Computed values

formula & symmetry & case & theory & result & experiment \\
\hline
NiCu & Fdd2 & - & LAK & maximum spin magnetic moment on a single atom 0.623 Bohr magnetons & - \\
Li$_2$CoCl$_4$ & Cmmm & +0.5% [010] uniaxial strain & DFT-PBEsol & maximum spin magnetic moment on a single atom 2.463 Bohr magnetons; strain energy 0.056 meV per atom; σ$_{uniaxial}$ (tensile > 0) 0.195 GPa & unstrained Li2CoCl4 (low temperature orthorhombic, Cmmm): ordered moment 2.19 μB (for Co, 3.5 K, neutron powder diffraction) \\
Li$_3$Mn$_4$FeO$_8$ & P-1 & - & PBE+U & maximum spin magnetic moment on a single atom 4.420 Bohr magnetons & - \\
Mn$_2$FePd$_9$ & P4/mmm & - & WC & maximum spin magnetic moment on a single atom 3.927 Bohr magnetons & - \\
K$_3$NaFeCl$_6$ & R-3m & - & hybrid DFT (HSE06) & maximum spin magnetic moment on a single atom 3.654 Bohr magnetons & - \\
LiFeNb2O6 & Pmm2 & at 8 GPa & hybrid DFT (HSE06) & maximum spin magnetic moment on a single atom 3.532 Bohr magnetons & - \\
La$_2$FeAlO$_6$ & R-3 & - & DFT-PBE & maximum spin magnetic moment on a single atom 4.144 Bohr magnetons & - \\
BiFe$_3$O$_6$ & Cmcm & - & PBE+U & maximum spin magnetic moment on a single atom 4.180 Bohr magnetons & - \\